Formula	Space group	System	measured	Method	Remark	Result
orthorhombic Sr$_2$ZnS$_3$	Pnma, No. 62	-	-	DFT-HSE06	-	mean atomic volume 24 A^3/atom
orthorhombic ordered In$_{0.5}$Ga$_{0.5}$As	Pmn2$_1$, No. 31	-	-	r2SCAN+rVV10	-	mean atomic volume 25 A^3/atom
hexagonal YPd$_2$Ga	P6$_3$/mmc, No. 194	-	-	DFT-PBEsol	-	mean atomic volume 18 A^3/atom
orthorhombic Ga$_8$Al$_7$PbAs$_{16}$	Fmm2, No. 42	-	-	DFT-r2SCAN	-	heat of formation -0.5 eV per atom
trigonal Al$_{38}$VN$_{39}$	P31m, No. 157	-	-	DFT-r2SCAN	-	bulk elastic modulus 210 GPa
tetragonal Be$_2$GaPN$_4$	I-42m, No. 121	-	-	DFT-r2SCAN	-	heat of formation -1.0 eV per atom
PaV2Si2C	I4/mmm	-	-	DFT-r2SCAN	-	heat of formation -0.3 eV per atom
orthorhombic Y$_2$CdSe$_4$	Pnma, No. 62	-	-	r2SCAN+rVV10	-	shear elastic modulus 23 GPa; Young's modulus E 60 GPa
quartz-type boron orthophosphate	P3$_1$21, No. 152	-	-	DFT-r2SCAN	-	net magnetization 0.0 μB per atom
orthorhombic Ti$_3$W$_2$PtB$_8$	Pmmm, No. 47	-	-	DFT-r2SCAN	-	net magnetization 0.0 μB per atom
tetragonal YTiSi	P4/nmm, No. 129	(001) surface plane	-	DFT-PBEsol	-	surface energy per unit area 0.9 J m-2
tetragonal ordered CdTe$_{0.5}$Se$_{0.5}$	P-4m2, No. 115	-	-	DFT-HSE06	-	net magnetization 0.0 μB per atom
cubic K$_4$SnO	F-43m, No. 216	(311) surface plane	-	PET-MAD, on structures that it relaxed and DFT didn't	on the second side of (311), N next to K, H to O	NH$_3$ dissociation final-state energy E$_{FS}$ (adjacent fragments, ML potential energies and geometries) -1.20 eV
BiHf8Zr7O32	P1	-	-	DFT-r2SCAN	-	mean atomic volume 12 A^3/atom
monoclinic LiAs$_3$O$_8$	C2/c, No. 15	-	-	r2SCAN+rVV10	-	shear elastic modulus 113 GPa; Young's modulus E 282 GPa
monoclinic MoTe$_5$O$_{18}$	Pc, No. 7	(010) surface plane	-	r2SCAN+rVV10	-	depth of the conduction band minimum below the vacuum level in semilocal DFT 7.98 eV; ionisation energy I at the semilocal level 10.07 eV
orthorhombic Na$_2$Ge$_2$Se$_5$	Pna2$_1$, No. 33	-	-	r2SCAN+rVV10	-	heat of formation -0.7 eV per atom
triclinic RbNb$_4$O$_{10}$	P-1, No. 2	-	-	DFT-r2SCAN	the magnetic order is undecided	net magnetization 0.1 μB per atom
monoclinic NaAlP$_2$S$_6$	C2, No. 5	-	-	r2SCAN+rVV10	-	ρ 2.44 g/cc; cohesive energy of the solid 3.79 eV per atom
triclinic SrNb$_3$Br$_9$	P-1, No. 2	-	-	DFT-r2SCAN	-	net magnetization 0.0 μB per atom
V2W	P-3m1	(01-12) surface	-	DFT-r2SCAN	-	surface energy per unit area 3.2 J m-2
hexagonal calcium monoselenide	P6$_3$/mmc, No. 194	-	CaSe (NaCl type, Fm-3m): band gap = 3.85 eV (single crystal, 2 K, indirect, X conduction band to Gamma valence band)	DFT-HSE06	-	calculated bandgap 2.8 eV
CaSc7In8Te16	C2/m	pH: 7	-	a Pourbaix diagram (r2SCAN+rVV10, with tabulated energies of ions and oxides)	-	aqueous decomposition free energy ΔG$_{pbx}$ at 0 V and pH 7 0.67 eV per atom; proportion of atoms other than O and H forming aqueous or gaseous species at 0 V and pH 7 3 %; V(O-containing solid products)/V(parent) at pH 7, E = 0 V 0.2
rhombohedral Ti$_9$Ta$_7$N$_{24}$	R-3, No. 148	(0001) surface plane	-	DFT-r2SCAN	-	electron work function 6.0 eV
orthorhombic MgBeTe$_2$	Pna2$_1$, No. 33	-	-	r2SCAN+rVV10, without spin-orbit coupling, over all directions	-	conduction-band effective mass 0.44 m0
monoclinic Cs$_3$BiO	Cm, No. 8	-	-	DFT-HSE06	-	calculated bandgap 1.1 eV
tetragonal Mg$_2$VO$_4$	P4$_1$22, No. 91	-	-	DFT-HSE06	-	calculated lowest direct bandgap 2.90 eV
Ba2HfTiO6	Fm-3m	-	BaHf0.5Ti0.5O3 (alloy, amorphous): optical gap = 4.6 eV (film, direct allowed transition fit, spectroscopic ellipsometry)	DFT-HSE06	-	calculated lowest direct bandgap 3.99 eV; calculated fundamental gap including spin–orbit effects 3.96 eV
rock-salt scandium(III) nitride	Fm-3m, No. 225	H interstitial (H$_{\mathrm{i}}$)	-	DFT-r2SCAN	-	ΔV on adding one H atom 2.6 Å³; net cell magnetic moment change ΔM for one added H atom 0.00 μB
monoclinic ordered CuIn$_{0.5}$Al$_{0.5}$O$_2$	P2/c, No. 13	-	-	DFT-r2SCAN	-	mean atomic volume 12 A^3/atom
LiYbYWO6	P21	(011) surface	-	DFT-r2SCAN	may be polar	surface energy per unit area 1.0 J m-2
monoclinic Ba$_2$Ca$_3$Si$_2$N$_6$	C2/m, No. 12	(110) surface plane	-	DFT-r2SCAN	-	surface energy per unit area 0.5 J m-2